Computed values

According to DFT (r2SCAN), CaTb3MgSi3 (P-31m, trigonal) has a formation energy of -0.61 eV per atom.
According to DFT (r2SCAN), VPtSi (Pnma) (no spin) has a formation energy of -0.66 eV per atom.
At the r2SCAN+U level, FeVMoO7 (R3, rhombohedral) shows a formation energy of -1.99 eV per atom.
At the DFT (PBE) level, TiVAl6 (P4/mmm) shows a formation energy of -0.34 eV per atom.
At the vdW-DF3-opt2 level, demicheleite-(I) (BiSI) (Pnma, orthorhombic) shows a formation energy of -0.45 eV per atom. In experiments on BiSI (Pnma), the formation enthalpy is -121.2 kJ/mol (powder, 298 K, EMF with an ionic-liquid electrolyte).
At the LAK level, K2P3 (Fmmm, orthorhombic) shows a formation energy of -0.59 eV per atom.
According to DFT (r2SCAN), NaNi3GaO5 (R3m, rhombohedral) has a formation energy of -1.43 eV per atom.
According to DFT (r2SCAN), half-Heusler LiInSn has a formation energy of -0.30 eV per atom.
According to DFT (PBE), Li5SeBr3 (P3m1, trigonal) has a formation energy of -1.45 eV per atom.
According to DFT (PBE), VReF6 (R-3, rhombohedral) has a formation energy of -2.24 eV per atom.
At the DFT (PBE) level, LuYAl2O6 (P21/m, monoclinic) shows a formation energy of -3.27 eV per atom.
At the HSE06+D3 level, TlSe (I4/mcm) shows a formation energy of -0.34 eV per atom. Measurements on TlSe (I4/mcm) find a formation enthalpy of -61 kJ/mol (α, 298.15 K, electrochemical cell).
At the r2SCAN+rVV10 level, MnGa2 (I4/mmm) shows a formation energy of -0.15 eV per atom.
At the DFT (PBEsol) level, KVO2 (I-42d, tetragonal) shows a formation energy of -1.96 eV per atom.
At the r2SCAN+U level, Be2CrF7 (Imma, orthorhombic) shows a formation energy of -3.29 eV per atom.
At the hybrid DFT (HSE06) level, NaF (R3m, rhombohedral) shows a formation energy of -2.80 eV per atom. Experimentally, NaF (Fm-3m) has a formation enthalpy of -2.96 eV/atom (298 K).
According to DFT (r2SCAN), Sr2LaVO6 (Cmc21, orthorhombic) (non-spin-polarized) has a formation energy of -3.25 eV per atom.
At the DFT (r2SCAN) level, Y5NiGaPb (Fmmm, orthorhombic) shows a formation energy of -0.54 eV per atom.
According to r2SCAN+rVV10, Mn2CrTi2N5 (R3m, rhombohedral) has a formation energy of -1.21 eV per atom.
According to DFT (r2SCAN), LiNbN2 (P21/m, monoclinic) has a formation energy of -1.11 eV per atom.
According to r2SCAN+rVV10, KCuTe (P63/mmc, hexagonal) has a formation energy of -0.69 eV per atom.
At the r2SCAN+U+rVV10 level, Ag2MnCl4 (Fd-3m) shows a formation energy of -1.01 eV per atom.
At the DFT (r2SCAN) level, NdMgAg2 (R-3m, rhombohedral) shows a formation energy of -0.28 eV per atom.
At the DFT (r2SCAN) level, Li7Ti10Ni10Al11 (P-4m2, tetragonal) shows a formation energy of -0.48 eV per atom.